First-principles data

DFT-r2SCAN gives Hf3ZrMo2N6 (P-6m2) a mean atomic volume of 11 Å³/atom.
DFT (LDA) predicts that Ca4SbTe2Cl (I4/mmm) has a mean atomic volume of 29 Å³/atom.
DFT-PBEsol predicts that In4HfO8 (C2/m) has a static εr of 14.
DFT (LDA) predicts that Cu2AuSn2 (P3m1) (at a pressure of 3 GPa) has a N(E) within ~0.2 eV of EF of 0.380 states/eV per atom.
DFT-PBEsol predicts that Ba2CdBi2 (Cmc21) has a mean atomic volume of 38 Å³/atom.
HSEsol gives Sc6NiPd2Zn3 (Cmmm) a mean atomic volume of 17 Å³/atom.
DFT-PBEsol predicts that YZrN2 (P4/mmm) has a mean atomic volume of 13 Å³/atom.
PET-OMAD-S+D3(BJ) (machine-learned potential) predicts that 4H-SnS2 (sheared by +5.4% between the [0001] and [1-100] axes) (remark: doubtful: it relaxed to a cell whose proportions differ from the given one's by over 8%; without LO-TO splitting) has an ω_max(Γ) of 354 1/cm. When unstrained SnS2 (P-3m1) is measured, the highest zone-centre phonon is 339 cm⁻¹ (single crystal, room-temperature far-infrared reflectivity).
HSE03 gives Sn2GePb5 (Cmm2) (+2% biaxial strain in the (001) plane) a mean atomic volume of 38 Å³/atom.
DFT-PBEsol predicts that K2PbHfTe4 (P2/m) (at 0.5 GPa) has a mean atomic volume of 33 Å³/atom.
PET-OMAD-S (machine-learned potential) gives InGa3As4 (Pmm2) (under biaxial strain of +1% in the (010) plane) (remark: without LO-TO splitting) an ω_max(Γ) of 251 1/cm.
EDIP (force field) gives open-framework Si (Si24) (under biaxial strain of +0.5% in the (010) plane) a lowest zone-center optical phonon frequency (negative if imaginary) of 19.44 1/cm.
DFT-HSE06 gives Li2PbGeS4 (I-42m) a mean atomic volume of 21 Å³/atom.
BEEF-vdW predicts that tau-MnAl (P4/mmm) (-1% uniaxial strain along [100]) has a N(E) within ~0.2 eV of EF of 0.545 states/eV per atom, an average vF of 4.680 10⁵ m/s, a spin polarization around the Fermi energy of -39.42 %, a highest spin magnetic moment among all atomic sites of 2.390 Bohr magnetons, a total energy per atom referenced to zero strain of 0.811 meV/atom and a stress along the uniaxial loading direction (positive for tension) of -2.196 GPa. In the lab, unstrained MnAl (τ, P4/mmm) shows an ordered moment of 1.94 μB (for Mn).
DFT-PBEsol predicts that Rb2NaTeH (P4/mmm) has a lowest zone-center optical phonon frequency (negative if imaginary) of -48.63 1/cm, an average ε∞ of 4.376 and a long-wavelength refractive index n∞ averaged over polarisation directions of 2.092.
PET-MAD-S 1.6 (machine-learned potential) gives YZrZn4 (F-43m) a lowest zone-center optical phonon frequency (negative if imaginary) of 110.7 1/cm.
PBEsol+DMFT gives Y2PtNi (P4/mmm) a calculated VBM–CBM gap of 0.0 eV.
MACE-MPA-0 (machine-learned potential) predicts that HfRuTiSi2 (I-4m2) (same cell size and shape as HfRuNiSi2) (remark: without LO-TO splitting) has an ω_max(Γ) of 640 1/cm.
DFT-r2SCAN predicts that BaPt5 (P6/mmm) has a ρ(300 K) of 19 uOhm cm.
DFT (LDA) predicts that TaV3S4Se4 (P3m1) has a magnetic moment per atom of 0.2 μ_B/atom.
DFT-HSE06 predicts that PbGaAlO4 (P4/nbm) has a formation energy of -1.9 eV/atom.
DFT-PBEsol predicts that ReFePt (P3m1) (remark: not the ground state) has a bulk elastic modulus of 247 GPa.
DFT (LDA) predicts that β-Si3N4 has a calculated VBM–CBM gap of 4.2 eV. Measurements on Si3N4 (amorphous) find a band gap of 5.0 eV (298 K).
HISS predicts that In2PAs (P3m1) has a calculated VBM–CBM gap of 1.3 eV.